DFT results

Be$_{2}$Si$_{2}$P$_{3}$As [C2]
functional: GLLB-SC
hole mass (harmonic mean over directions): 0.301 m_e

Al$_{7}$CoTa$_{2}$Ti$_{2}$ [Imm2]
functional: PET-OMat-S (machine-learned potential)
bulk modulus: 126 GPa

C40 WSi$_{2}$, +0.8% uniaxial strain along [1-100]
functional: PBEsol
volume: 13 Å³ per atom
measured: unstrained WSi2 (I4/mmm): volume 13.48 Å³/atom (diffraction)

FeCuBr$_{2}$I$_{2}$ [P1], -1% biaxial strain in the (001) plane
functional: r2SCAN
volume: 33 Å³ per atom

Cr$_{2}$Sc$_{2}$CSi$_{2}$ [C2/m], at 12 GPa
functional: r2SCAN
volume: 13 Å³ per atom

VAg$_{3}$Sc$_{3}$Se$_{8}$ [R$\bar{3}$m]
functional: r2SCAN
density of states within about 0.4 eV of the Fermi level: 0.390 states/eV per atom
spin polarisation near the Fermi level: 38.68 %
largest spin moment on one atom: 1.603 μB

Al$_{2}$Ru$_{3}$B$_{2}$ [Cmmm]
functional: r2SCAN+SOC
formation energy: -0.5 eV per atom

W$_{2}$HfN [P4/nmm]
functional: r2SCAN
theoretical band gap: 0.0 eV